Calculated properties

ordered MgSi0.5Ge0.5O3 (C2/m), periodic 1/1 multilayer by DFT-LDA (remark: doubtful: it includes the strain energy of another functional's geometry) -> ΔEf -2.81 eV/atom
SiGe3C (Imm2) by r2SCAN-L (remark: doubtful: it includes the strain energy of another functional's geometry) -> ΔEf 0.36 eV/atom
ordered CaSi0.5Ge0.5O3 (Fm-3m), periodic 1/1 multilayer by MACE-MPA-0 (machine-learned potential) -> shear modulus (VRH average) 137.9 GPa, Young's modulus E in the Hill approximation 329.0 GPa, Poisson's ratio (Hill) 0.193, longitudinal wave velocity of the polycrystalline aggregate 8.901 km s⁻¹, aggregate shear-wave velocity VS 5.489 km s⁻¹, Debye temperature ΘD from the average sound velocity 835.5 K
WRe4Al (F-43m) by r2SCAN+SOC -> ΔEf 0.30 eV/atom
Ta5Ru (Cmmm) by HSE -> computed band gap 0.00 eV
HfNi4Hg (F-43m) by HSE -> ΔEf -0.26 eV/atom
CsSbS2 (R3m) by r²SCAN -> directional harmonic mean hole mass ⟨1/mh*⟩⁻¹ 1.554 m_0
Rh2CoPt3 (Cmmm) by SevenNet-l3i5 (machine-learned potential) -> average volume per atom 14.5 Å³/atom
La2Pd2Ag (Cmmm) by SOGGA -> DOS within ~0.4 eV of EF 0.732 states/eV per atom
B2 MgY by GGA-PBEsol -> DOS within ~0.4 eV of EF 1.061 states/eV per atom
Hf4C (Pm-3m) by BEEF-vdW -> DOS within ~0.4 eV of EF 1.184 states/eV per atom
ordered Ir2Si0.5Ge0.5 (Pmc21), periodic 1/1 multilayer by r²SCAN -> avg. distance from Ge to its 7 NNs 2.536 Å
MoPdCoNiGe2 (P4mm), periodic 1/1 multilayer by r²SCAN -> average volume per atom 13.5 Å³/atom
Mg2Ga2S5, 2D sheet, bilayer, 180° twist, S on top of S by HISS -> computed min. direct gap 2.999 eV
Mo2CoPt (I4/mmm) by PET-OMat-S (machine-learned potential) -> shear modulus (VRH average) 112.3 GPa, Young's modulus E in the Hill approximation 293.0 GPa, C11 323.8 GPa, C12 239.1 GPa, C13 182.2 GPa, C33 390.2 GPa
Co8N (Fm-3m) by SevenNet-l3i5 (machine-learned potential) -> average volume per atom 10.4 Å³/atom
Ag2Pt (P-3m1) by HSE (remark: doubtful: it includes the strain energy of another functional's geometry) -> ΔEf -0.07 eV/atom
Zr2SnPt (Amm2), periodic 3/3 multilayer by HSE12s (remark: doubtful: the k-mesh, or the interpolation on it, may be too coarse) -> DOS within ~0.4 eV of EF 0.498 states/eV per atom
YGaCO (P63mc) by r²SCAN -> average volume per atom 13.7 Å³/atom
ordered Hf0.5Ti0.5PdNiAl (P-4m2), periodic 1/1 multilayer by HSE -> computed band gap 0.00 eV
Zr2FeZn (P4/mmm) by GGA-PBEsol -> average volume per atom 16.7 Å³/atom
HfZrCuAgSn4 (Pmm2), periodic 1/1 multilayer by optB88-vdW (remark: doubtful: it includes the strain energy of another functional's geometry) -> ΔEf -0.22 eV/atom
Hf8VMo (P2/m), periodic 1/1 multilayer by BEEF-vdW -> net magnetic moment μ 0.19 μB per atom
B19 TiAu (Pmma) by GGA-PBEsol -> average volume per atom 16.2 Å³/atom [expt.: TiAu (Pm-3m): volume 17.23 Å³/atom (diffraction)]
Sc6Ru4FeCo (Pmmm), 1 + 1 superlattice by PET-OMat-S (machine-learned potential) -> shear modulus (VRH average) 42.35 GPa, Young's modulus E in the Hill approximation 112.7 GPa, Poisson's ratio (Hill) 0.330, longitudinal wave velocity of the polycrystalline aggregate 4.994 km s⁻¹, aggregate shear-wave velocity VS 2.515 km s⁻¹, Debye temperature ΘD from the average sound velocity 331.1 K
Sr2CdSi (Amm2) by GGA-PBEsol -> average volume per atom 30.7 Å³/atom
antiperovskite Ti3TlN by PET-OMat-S (machine-learned potential) -> ΔEf -0.79 eV/atom
ZrPtSSe3 (Cm) by r2SCAN+D3(BJ) -> ΔEf -1.00 eV/atom
La2Au2AlInGa4 (Pmm2), 1 + 1 superlattice by HSE -> DOS within ~0.4 eV of EF 0.227 states/eV per atom
YCo3Ni2 (P6/mmm) by GGA-PBEsol -> ΔEf -0.18 eV/atom
ordered Cs0.5Na0.5ZnP (P4mm) by r²SCAN -> ΔEf -0.49 eV/atom
TaSi2 (tantalum disilicide) (Fddd) by optB86b-vdW -> DOS within ~0.4 eV of EF 0.283 states/eV per atom